1. sulvanite (Cu$_{3}$VS$_{4}$), temperature: 300, grain: 50, mass of: S, mass: 79.0: Boltzmann equation in r²SCAN+rVV10, with S's mass set to 79 mean lattice thermal conductivity in grains of 50 nm at 300 K by the Boltzmann equation in r2SCAN, with one element's mass changed 2.94 W/(m K)
2. ZnBeFe$_{2}$Si$_{2}$O$_{8}$ (R3, No. 146): r²SCAN+U, quasi-harmonic to first order mean linear thermal expansion at 300 K by r2SCAN+U 1.5 10⁻⁶/K, mean linear thermal expansion from 300 to 1000 K by r2SCAN+U 3.2 10⁻⁶/K, mean Grüneisen parameter at 300 K by r2SCAN+U 0.26, thermal pressure coefficient at 300 K by r2SCAN+U 0.61 MPa/K
3. CaPdO$_{3}$ (Cmcm, No. 63): r2SCAN meta-GGA density 5.76 g/cm³, energy above competing phases 8 meV/atom, cohesive energy 4.62 eV/atom
4. Sc5O4N (I4/m), spin-orbit: if heavy: anisotropic Eliashberg theory in r²SCAN superconducting temperature by anisotropic Eliashberg theory in r2SCAN, with any correction for spin-orbit coupling 6.6 K
5. YGeI (P$\bar{3}$m1, No. 164): r²SCAN, for the best-conducting or the mean polarisation (remark: above a zero of ε1 at 2.68 eV that is too damped to count) energy of the lowest plasmon for the best-conducting or the mean polarisation 15.38 eV
6. MgAuAl (P4/nmm, No. 129), (001) surface: r2SCAN meta-GGA work function 3.57 eV
7. TlBa6Ag3Te14 (P63/mcm), temperature: 300: r²SCAN+rVV10 share of the heat-carrying phonons' scattering that is by four-phonon collisions at 300 K by the Boltzmann equation in r2SCAN 13.5 %, free path beyond which half of the heat is carried at 300 K by the Boltzmann equation in r2SCAN 19.2 nm
8. Ir$_{2}$Sn$_{3}$ (P$\bar{3}$m1, No. 164): G₀W₀@r²SCAN lifetime of electrons at 2 eV by G0W0 8.8 fs, inelastic mean free path of electrons at 2 eV by G0W0 7.2 nm, inelastic mean free path of electrons at 5 eV by G0W0 2.3 nm, lifetime of holes at 2 eV by G0W0 14.1 fs, inelastic mean free path of holes at 2 eV by G0W0 5.0 nm
9. indium sulfide iodide (R3m, No. 160): HSE06 hybrid DFT least vertical distance from the electrons' band to the next, near its edge, in HSE06, up to 5 eV 2.88 eV, limited density-of-states mass of the electrons in HSE06 0.90 mₑ
10. Fe$_{2}$Pd (Fd$\bar{3}$m, No. 227), (311) surface: r2SCAN meta-GGA surface energy 2.03 J/m²
11. LiNd$_{2}$HO$_{3}$ (Immm, No. 71): HSE06 hybrid DFT (remark: 4f levels left out) theoretical band gap 3.07 eV
12. Rb2BaPb2UO9 (P-3m1): HSE06 hybrid DFT theoretical least direct gap 2.11 eV, density 7.88 g/cm³, energy above competing phases 49 meV/atom
13. rhombohedral molybdenum disulphide: r²SCAN+rVV10 formation energy -0.99 eV per atom [measured: MoS2 (P63/mmc): formation enthalpy = -65.8 kcal/mol (298 K, crystalline, fluorine bomb calorimetry)]
14. Cd2TeSe (P-4m2): r²SCAN+rVV10 formation energy -0.61 eV per atom
15. CaLaAg$_{2}$O$_{4}$ (P4/mmm, No. 123): GGA-PBEsol theoretical band gap 0.00 eV
16. KCd$_{4}$P$_{3}$ (R$\bar{3}$m, No. 166): r²SCAN+rVV10 volume 24.1 Å³ per atom [measured: volume = 24.20 Å³/atom (200 K, diffraction)]
17. CdAlSbTe (R3m, No. 160), temperature: 300: Boltzmann equation in PET-MAD, on a structure that the potential relaxed and DFT didn't mean lattice thermal conductivity at 300 K by the Boltzmann equation in a learned potential 8.34 W/(m K), lattice thermal conductivity in its best direction at 300 K by the Boltzmann equation in a learned potential 9.18 W/(m K), lattice thermal conductivity in its worst direction at 300 K by the Boltzmann equation in a learned potential 6.66 W/(m K), ratio of the best direction's lattice thermal conductivity to the worst's at 300 K by the Boltzmann equation in a learned potential 1.38, mean lattice thermal conductivity with one isotope of each element at 300 K by the Boltzmann equation in a learned potential 8.50 W/(m K), mean width of the phonons, as a share of their frequency, at 300 K by the Boltzmann equation in a learned potential 0.90 %
18. KCu$_{4}$S$_{3}$ (P4/mmm, No. 123), (101) surface: r2SCAN meta-GGA work function 3.93 eV
19. rock-salt PbTe (Fm-3m): HSE06 with spin-orbit coupling where it matters, at 300 K density-of-states mass of the holes in HSE06 0.19 mₑ
20. ZrTeO$_{4}$ (C2/c, No. 15), (121) surface: r2SCAN meta-GGA (remark: perhaps lowered by a distortion) surface energy 0.18 J/m²
21. sodium sulphide (P6$_{3}$/mmc, No. 194): HSE06+D3 theoretical band gap 3.28 eV
22. Ca$_{3}$BiTe$_{2}$ (P$\bar{3}$m1, No. 164): r²SCAN+rVV10 density 4.96 g/cm³, energy above competing phases 74 meV/atom, cohesive energy 3.88 eV/atom, states at Fermi level 0.31 per eV per atom
23. AgScTe$_{2}$ (P6$_{3}$mc, No. 186), temperature: 900, bands: hse06, carriers: electrons, doping: 19: AMSET without the carriers' screening of phonons (r²SCAN's bands fitted to HSE06's, with spin-orbit coupling) Seebeck coefficient with 10¹⁹ electrons per cm³ at 900 K by AMSET -528 μV/K, peak power factor with electrons at 900 K by AMSET 31.6 μW/(cm K²), peak power factor with electrons at 900 K by AMSET along the best axis 46.6 μW/(cm K²), ratio of the best axis's peak power factor with electrons at 900 K by AMSET to the worst axis's at that doping 21.7, peak figure of merit with electrons at 900 K for an assumed lattice 1.49
24. orthorhombic calcium manganite: r²SCAN+U theoretical Kane energy of the transition across the least direct gap 0.00 eV, theoretical height of the onset of absorption above the band gap 0.09 eV, birefringence at 589 nm 0.124, refractive index at 589 nm 3.37